DFT results

Formula  Symmetry  System  Theory  Remark  Result  observed
Mn4FeIr3  I4/mmm  -  PBEsol  -  elastic constant C13 223.6 GPa; elastic constant C33 309.8 GPa; elastic constant C44 168.9 GPa; largest spin moment on one atom 2.972 μB; Poisson's ratio (Hill average) 0.324; longitudinal speed of sound in a polycrystal 5.263 km/s  -
Mg2BeCd3S6  P3m1  -  r2SCAN  -  elastic constant C13 45.88 GPa; elastic constant C33 120.2 GPa; elastic constant C44 16.02 GPa; Poisson's ratio (Hill average) 0.384; longitudinal speed of sound in a polycrystal 4.855 km/s; transverse speed of sound in a polycrystal 2.106 km/s  -
Cr2NiIr5  I4/mmm  -  PBEsol  -  elastic constant C13 220.5 GPa; elastic constant C33 506.1 GPa; elastic constant C44 245.3 GPa; largest spin moment on one atom 1.656 μB; Poisson's ratio (Hill average) 0.238; longitudinal speed of sound in a polycrystal 5.791 km/s  -
rhombohedral ZnInPS  R3m  -  r2SCAN  -  elastic constant C13 40.05 GPa; elastic constant C33 133.2 GPa; elastic constant C44 28.33 GPa; Poisson's ratio (Hill average) 0.296; longitudinal speed of sound in a polycrystal 5.059 km/s; transverse speed of sound in a polycrystal 2.722 km/s  -
trigonal Be3Cd3SeTe5  P3m1  -  r2SCAN  -  elastic constant C13 29.64 GPa; elastic constant C33 115.4 GPa; elastic constant C44 16.30 GPa; Poisson's ratio (Hill average) 0.310; longitudinal speed of sound in a polycrystal 3.782 km/s; transverse speed of sound in a polycrystal 1.986 km/s  -
tetragonal ScIrFeB2  I-4m2  -  PBEsol  -  elastic constant C13 172.2 GPa; elastic constant C33 284.1 GPa; elastic constant C44 118.8 GPa; largest spin moment on one atom 1.094 μB; Poisson's ratio (Hill average) 0.303; longitudinal speed of sound in a polycrystal 6.128 km/s  -
trigonal Ba3Mg2Cu2Sb4  P-3m1  -  r2SCAN  -  elastic constant C13 22.75 GPa; elastic constant C33 70.45 GPa; elastic constant C44 30.45 GPa; Poisson's ratio (Hill average) 0.220; longitudinal speed of sound in a polycrystal 3.973 km/s; transverse speed of sound in a polycrystal 2.382 km/s  -
CaCoPtSi2  I-4m2  -  r2SCAN  -  elastic constant C13 84.20 GPa; elastic constant C33 211.9 GPa; elastic constant C44 77.65 GPa; largest spin moment on one atom 1.012 μB; Poisson's ratio (Hill average) 0.255; longitudinal speed of sound in a polycrystal 5.408 km/s  -
tetragonal NaMnAs  P4/nmm  at 4.5 gigapascals  r2SCAN  doubtful: it relaxed to a cell whose proportions differ from the given one's by over 8%  elastic constant C13 27.56 GPa; elastic constant C33 90.53 GPa; elastic constant C44 21.22 GPa; largest spin moment on one atom 3.986 μB; Poisson's ratio (Hill average) 0.254; longitudinal speed of sound in a polycrystal 4.365 km/s  NaMnAs (tetragonal Cu2Sb-type, P4/nmm) at ambient pressure: ordered moment = 4 μB (powder, for Mn, neutron diffraction)
tetragonal RbKCdO2  I4mm  -  PBEsol  -  elastic constant C13 23.80 GPa; elastic constant C33 82.63 GPa; elastic constant C44 9.07 GPa; median energy of the optical transitions 5.493 eV; Poisson's ratio (Hill average) 0.310; longitudinal speed of sound in a polycrystal 3.452 km/s  -
rhombohedral Mn2Co4AlSn  R-3m  -  r2SCAN  -  elastic constant C13 86.50 GPa; elastic constant C33 355.4 GPa; elastic constant C44 91.83 GPa; largest spin moment on one atom 3.191 μB; Poisson's ratio (Hill average) 0.258; longitudinal speed of sound in a polycrystal 6.164 km/s  -
rhombohedral Fe2Co2Si  R-3m  -  LDA  -  elastic constant C13 125.3 GPa; elastic constant C33 455.2 GPa; elastic constant C44 98.58 GPa; largest spin moment on one atom 2.137 μB; magnetocrystalline anisotropy (positive for an easy axis) 0.089 meV/atom; magnetocrystalline anisotropy per volume (positive for an easy axis) 1.389 MJ/m³  -